Simulation summary

GGA-PBEsol gives Ti5Fe4Ni (P4/mmm) an average DOS within approximately ±0.2 eV of the Fermi level of 0.727 states/eV per atom, a modulus of rigidity (Hill average) of 77.41 GPa, a modulus of elasticity (Hill average) of 205.9 GPa, a C<sub>11</sub> of 353.6 GPa, a C<sub>12</sub> of 103.9 GPa and a C<sub>13</sub> of 157.5 GPa. r²SCAN predicts that K2OsBr6 (Fm-3m) (-1% uniaxial strain along [111]) has an average DOS within approximately ±0.2 eV of the Fermi level of 0.577 states/eV per atom, a DOS spin polarization near E<sub>F</sub> of -100 %, a largest local spin magnetic moment μ<sub>spin</sub> of 1.518 Bohr magnetons, a strain energy E<sub>s</sub> of 0.261 meV atom⁻¹ and a uniaxial stress (tension positive) of -0.263 GPa. HSE predicts that orthorhombic Mo<sub>2</sub>NiPt (Pmm2) has an average DOS within approximately ±0.2 eV of the Fermi level of 0.511 states/eV per atom and an average electron speed at the Fermi level of 5.005 10⁵ m/s. Measurements on TaCo2Al (Fm-3m) find an ordered moment of 0.75 μB (for Co). r²SCAN predicts that TaCo2Al (Fm-3m) has an average DOS within approximately ±0.2 eV of the Fermi level of 0.195 states/eV per atom, an average electron speed at the Fermi level of 4.909 10⁵ m/s, a DOS spin polarization near E<sub>F</sub> of 99.97 % and a largest local spin magnetic moment μ<sub>spin</sub> of 1.214 Bohr magnetons. SCAN+rVV10 gives orthorhombic NTe (Cmcm) an average DOS within approximately ±0.2 eV of the Fermi level of 0.226 states/eV per atom and an average electron speed at the Fermi level of 7.880 10⁵ m/s. GGA-PBEsol predicts that Hf4InGa (Cmmm) (-1.2% uniaxial strain along [010]) has an average DOS within approximately ±0.2 eV of the Fermi level of 0.444 states/eV per atom, a strain energy E<sub>s</sub> of 0.373 meV atom⁻¹ and a uniaxial stress (tension positive) of -0.518 GPa. MS-B86bl gives cubic Zr<sub>3</sub>GaC (Pm-3m) an average DOS within approximately ±0.2 eV of the Fermi level of 0.460 states/eV per atom. BEEF-vdW gives tetragonal CrCo<sub>2</sub>PdN (P4/mmm) an average DOS within approximately ±0.2 eV of the Fermi level of 1.001 states/eV per atom, a DOS spin polarization near E<sub>F</sub> of -3.33 % and a largest local spin magnetic moment μ<sub>spin</sub> of 2.106 Bohr magnetons. GGA-PBEsol gives rhombohedral Cd<sub>3</sub>Sn<sub>2</sub>S<sub>3</sub>Te<sub>2</sub> (R3m) an average DOS within approximately ±0.2 eV of the Fermi level of 0.107 states/eV per atom. r²SCAN gives monoclinic Sb<sub>2</sub>Ga<sub>2</sub>STe<sub>5</sub> (Cm) an average DOS within approximately ±0.2 eV of the Fermi level of 0.122 states/eV per atom. revTPSS gives orthorhombic AgNiCuAl (Pmmm) an average DOS within approximately ±0.2 eV of the Fermi level of 0.420 states/eV per atom and an average electron speed at the Fermi level of 6.066 10⁵ m/s. GGA-PBEsol predicts that YbLa2O4I (P4/mmm) (remark: doubtful: two programs disagree under PBEsol) has an average DOS within approximately ±0.2 eV of the Fermi level of 0.618 states/eV per atom.